Calculated properties

defect chalcopyrite zinc aluminum telluride by hybrid DFT (HSE06) → calculated bandgap energy 2.47 eV
Pb3In2Te3I2 [Cmcm], (010) surface by DFT (r2SCAN) (remark: perhaps lowered by a distortion) → surface energy σ 0.07 J m⁻²
CuLiO₂ [R3̄m] by r2SCAN+U+rVV10 → V/N 8.5 A^3/atom
Ga₃NaS₁₂Y₁₄ [Cm], (301)-oriented surface by DFT (r2SCAN) → surface energy σ 0.71 J m⁻²
B₃BrNa₄O₁₂Si₃ [P4̄3n], (110)-oriented surface by r2SCAN+rVV10 (remark: a learned potential puts a cut that couldn't be used 0.54 J/m² lower) → semilocal ionisation potential IP = E_vac − EV 7.91 eV, electron affinity χ from a semilocal functional 2.06 eV
Bi₄InO₁₆Sc₃ [P2] by DFT (r2SCAN) → net magnetization 0.00 μB/atom
CsYCdSe3 [Cmcm] by G0W0 with the Wannier-Mott model (from r2SCAN) (remark: with the binding by the Wannier-Mott model) → calculated Eg^opt (G0W0+BSE) 3.62 eV [experiment: optical gap 2.54 eV (for light along the 11.1 Å axis, at an unstated temperature, by optical absorption, on a single crystal)]
Ag8Cd3MnSn4Te12S4 [Pm] by r2SCAN+rVV10 → net magnetization 0.00 μB/atom
AgClIr₂P₂ [I4/mmm], face: (0 0 1) by DFT (r2SCAN) → area fraction of the dominant facet family in the Wulff shape 69 %, elongation of the Wulff shape 1, 5 nm particle formation energy -0.441 eV/atom, contribution of {001} to the surface area of the equilibrium crystal shape (ECS) 69 %
quartz-type gallium arsenate by r2SCAN+rVV10 → splitting between the lowest and next conduction bands at the conduction band minimum 1.94 eV, minimum splitting between the top two valence bands near the VBM 0.00 eV, smallest principal effective mass of holes 9.97 m0, highest hole effective mass in any crystal direction 14.61 m0, splitting between the spin-up and spin-down valence band maxima 0.00 eV, energy separation between the highest and second-highest valence bands at the VBM k-point 0.02 eV
Be₄NaP₃ [Cmcm] by DFT (r2SCAN) → bulk modulus B0 83 GPa
CuNa₂S₄Sb [I4̄] by hybrid DFT (HSE06) → calculated smallest valence-to-conduction band separation at the same k-point 2.11 eV, calculated energy gap including spin-orbit interaction 2.11 eV, mass density 3.02 g/cm³, energy above the lowest-energy combination of other phases 9 meV atom⁻¹
MnAl2B [Cmcm], (010) surface, slab: large by learned potential, on a structure that it relaxed and DFT didn't → machine-learning force field (MLFF) adsorption energy ΔE_ads of H at a geometry relaxed only with the MLFF 0.08 eV
BaILiMg₃Te₄ [P2₁3] by r2SCAN+rVV10 → V/N 34.6 A^3/atom
Sc4AlN3 [P63/mmc] by DFT (r2SCAN) → mass density 3.76 g/cm³, energy above the lowest-energy combination of other phases 38 meV atom⁻¹, cohesive energy (E_coh) 5.99 eV/atom, DOS at EF 0.25 per eV per atom
Al₂Fe₂RuSi₃ [P1̄] by hybrid DFT (HSE06) → calculated bandgap energy 0.15 eV
C₂Hf₃Si [P6₃/mmc] by DFT (r2SCAN) → bulk modulus B0 190 GPa
Y5Rh2Pt2 [Pnma], (010) surface by DFT (r2SCAN) → r2SCAN molecular adsorption energy of CH₄ -0.11 eV
CdO₆PdSm₂ [P2₁/c] by hybrid DFT (HSE06) (remark: 4f levels left out) → calculated smallest valence-to-conduction band separation at the same k-point 3.05 eV, calculated energy gap including spin-orbit interaction 2.99 eV
Sr2CaWO6 [P21/c] by r2SCAN+rVV10 → mass density 5.99 g/cm³, energy above the lowest-energy combination of other phases -42 meV atom⁻¹, cohesive energy (E_coh) 6.27 eV/atom
L12 Ni3Pt [Pm-3m], (211) surface by DFT (r2SCAN) → surface energy σ 2.22 J m⁻²
Nd2Pd2Pb [P4/mbm] by DFT (r2SCAN) → V/N 24.1 A^3/atom
CdMgSb₂Sr₃Te₂ [P2/m], (113)-oriented surface by r2SCAN+rVV10 → valence band maximum below the vacuum level 4.26 eV
Sr3Zn3Te2O12 [Ia-3d] by r2SCAN+U, scaled to measurement → Mn²⁺ emission energy (r2SCAN+U) 2.38 eV
Ge₂PbY [Cmcm] by DFT (LDA) → enthalpy of formation -0.43 eV/atom
C₃ReW₂ [P6̄2m] by DFT (r2SCAN) → modulus of rigidity (G) 304 GPa, Young's modulus of elasticity 734 GPa
Zr6TaIn3C6Bi2 [P-3m1], face: (0 1 7) by r2SCAN+rVV10 → contribution of {017} to the surface area of the equilibrium crystal shape (ECS) 29 %
HfN₂Pb₂Sc₂ [P3̄m1], (0001)-oriented surface by DFT (r2SCAN) → workfunction 4.72 eV
monoclinic manganese metavanadate by r2SCAN+U → bulk modulus B0 80 GPa
Zr2Co5AlB2 [P4/mbm] by DFT (r2SCAN) → bulk modulus B0 204 GPa
MoW₄ [I4/m], single copper impurity atom by DFT (r2SCAN) → Cu solution energy E_sol 1.42 eV, Cu dissolution enthalpy under solute-saturated conditions 1.42 eV, ΔV per Cu atom -3.1 Å³, ΔH_sol(saturation) − ΔH_sol(elemental reference) 0.00 eV
Rb4Ag2H3I4F5 [P1], (110) surface by r2SCAN+rVV10 → surface energy σ 0.25 J m⁻²